Computed values

We ran HSE06 hybrid DFT on a (100) film of Pd2YSi2 (ca. 8 Å thick, outermost palladium exchanged for gold) (remark: doubtful) and found that its electronic density of states near the Fermi level (within about 0.2 eV) is 0.374 states/eV per atom.
We ran HISS on Cr7Nb6(10-11) surface (space group R-3m, rhombohedral) (d_slab = 8.3 Å) and found that its electronic density of states near the Fermi level (within about 0.2 eV) is 0.686 states/eV per atom.
When Ti5GeSb2(101) surface (space group I4/mcm, tetragonal) (d_slab = 6.9 Å) is calculated with r2SCAN meta-GGA, the electronic density of states near the Fermi level (within about 0.2 eV) is 1.125 states/eV per atom.
We ran GGA-PBEsol on PtGe2(311) surface (space group Fm-3m, cubic) (d_slab = 9.0 Å) and found that its electronic density of states near the Fermi level (within about 0.2 eV) is 0.400 states/eV per atom.
When Ni5Si(10-10) surface (space group P-62m, hexagonal) (d_slab = 7.3 Å) is calculated with r2SCAN meta-GGA, the electronic density of states near the Fermi level (within about 0.2 eV) is 1.720 states/eV per atom.
When Fe2CsSe3(110) surface (space group Cmcm, orthorhombic) (d_slab = 22.1 Å) is calculated with GGA-PBEsol, the electronic density of states near the Fermi level (within about 0.2 eV) is 0.553 states/eV per atom, the spin polarisation near the Fermi level is -26.05 % and the largest local spin magnetic moment μ_spin is 0.926 μB.
When NiMoTiHf(110) surface (space group P4mm, tetragonal) (d_slab = 4.5 Å) is calculated with GGA-PBEsol (remark: doubtful), the electronic density of states near the Fermi level (within about 0.2 eV) is 1.230 states/eV per atom.
When CuRh5Fe4(101) surface (space group P4/mmm, tetragonal) (d_slab = 11.7 Å) is calculated with r2SCAN+rVV10, the electronic density of states near the Fermi level (within about 0.2 eV) is 0.440 states/eV per atom, the spin polarisation near the Fermi level is -46.97 % and the largest local spin magnetic moment μ_spin is 3.520 μB.
When a (11-20) film of ZnRh2Sr (with a thickness of about 11 Å, orientation given in the ordered crystal's own axes) is calculated with DFT-LDA, the electronic density of states near the Fermi level (within about 0.2 eV) is 0.988 states/eV per atom.
We ran DFT-LDA on CuAgSb (space group I4/mmm, tetragonal) and found that its electronic density of states near the Fermi level (within about 0.2 eV) is 0.381 states/eV per atom.
When the (11-20) surface of Ba4IrCuZn2 (space group P-6m2) (8.9 Å film) is calculated with GGA-PBEsol, the electronic density of states near the Fermi level (within about 0.2 eV) is 0.861 states/eV per atom.
We ran r2SCAN+SOC on Nb (space group Fd-3m, cubic) and found that its electronic density of states near the Fermi level (within about 0.2 eV) is 0.964 states/eV per atom.
When Al3PdRh2Zr3(10-10) surface (space group P-62m, hexagonal) (d_slab = 12.3 Å) is calculated with r2SCAN+SOC, the electronic density of states near the Fermi level (within about 0.2 eV) is 0.669 states/eV per atom.
When NiPd2Te4 (space group C2/m, monoclinic) is calculated with r2SCAN meta-GGA, the electronic density of states near the Fermi level (within about 0.2 eV) is 0.517 states/eV per atom.
When CuRu3Ta2Ti2 (space group R3m, rhombohedral) is calculated with HSE06 hybrid DFT, the electronic density of states near the Fermi level (within about 0.2 eV) is 0.374 states/eV per atom.
When SnAl2Sr3Ge(100) surface (space group Imm2, orthorhombic) (d_slab = 8.7 Å) is calculated with v2-sregTM (remark: doubtful), the electronic density of states near the Fermi level (within about 0.2 eV) is 0.407 states/eV per atom.
When a (100) film of Sn3IrLa (with a thickness of about 10 Å, orientation given in the ordered crystal's own axes) is calculated with HSE12, the electronic density of states near the Fermi level (within about 0.2 eV) is 0.350 states/eV per atom.
When Au4Pd2Ba(101) surface (space group I4/mmm, tetragonal) (d_slab = 12.9 Å) is calculated with r2SCAN meta-GGA (remark: doubtful), the electronic density of states near the Fermi level (within about 0.2 eV) is 0.332 states/eV per atom.
When GaCu2Ti(110) surface (space group Fm-3m, cubic) (d_slab = 8.4 Å) is calculated with mBEEF, the electronic density of states near the Fermi level (within about 0.2 eV) is 0.567 states/eV per atom.
When the (110) surface of MgYPdAu (space group F-43m) (9.6 Å film) is calculated with r2SCAN+SOC, the electronic density of states near the Fermi level (within about 0.2 eV) is 0.574 states/eV per atom.
We ran HSE06 hybrid DFT on Sn2Al2GaRhSc3(010) surface (space group Amm2, orthorhombic) (d_slab = 17.9 Å) and found that its electronic density of states near the Fermi level (within about 0.2 eV) is 0.277 states/eV per atom.
We ran HISS on the (11-20) surface of LaAuAs (space group P3m1) (11.0 Å film) and found that its electronic density of states near the Fermi level (within about 0.2 eV) is 0.175 states/eV per atom.
When ZnCa(110) surface (space group Pm-3m, cubic) (d_slab = 10.2 Å) is calculated with r2SCAN meta-GGA, the electronic density of states near the Fermi level (within about 0.2 eV) is 0.787 states/eV per atom.
When Np (space group Pnma) is calculated with GGA-PBEsol, the electronic density of states near the Fermi level (within about 0.2 eV) is 2.078 states/eV per atom.
When Pt2BaAs2 (space group I4/mmm, tetragonal) is calculated with r2SCAN+SOC, the electronic density of states near the Fermi level (within about 0.2 eV) is 0.485 states/eV per atom.
We ran PBEsol+U+SOC on Rh2DySi2 (space group I4/mmm, tetragonal) and found that its electronic density of states near the Fermi level (within about 0.2 eV) is 0.434 states/eV per atom, its largest local spin magnetic moment μ_spin is 4.907 μB and its maximum absolute site-resolved orbital moment m_orb is 2.296 μB. In the lab, it shows an ordered moment of 9.9 μB (for Dy, neutron powder diffraction).
When double perovskite IrLa2MgO6(010) surface (d_slab = 5.6 Å) is calculated with GGA-PBEsol, the electronic density of states near the Fermi level (within about 0.2 eV) is 0.438 states/eV per atom, the spin polarisation near the Fermi level is -82.48 % and the largest local spin magnetic moment μ_spin is 0.444 μB.
When a (100) film of SrMgPd (about 8 Å thick, with Si for the outermost Pd) is calculated with DFT-LDA, the electronic density of states near the Fermi level (within about 0.2 eV) is 0.591 states/eV per atom.
We ran vdW-DF3-opt1 on La2NiGaSi2 (space group Imm2) and found that its electronic density of states near the Fermi level (within about 0.2 eV) is 0.681 states/eV per atom.
When Ni4Co4Mn(100) surface (space group I4/mmm, tetragonal) (d_slab = 3.7 Å) is calculated with HSE12, the electronic density of states near the Fermi level (within about 0.2 eV) is 0.192 states/eV per atom, the spin polarisation near the Fermi level is -10.70 % and the largest local spin magnetic moment μ_spin is 3.984 μB.
We ran GGA-PBEsol on Hf2MnIr (space group P4/mmm) (remark: doubtful) and found that its electronic density of states near the Fermi level (within about 0.2 eV) is 0.253 states/eV per atom and its average Fermi velocity is 2.785 10⁵ m/s.
We ran GGA-PBEsol on Ir2Cr(001) surface (space group Cmcm, orthorhombic) (d_slab = 8.5 Å) and found that its electronic density of states near the Fermi level (within about 0.2 eV) is 1.141 states/eV per atom.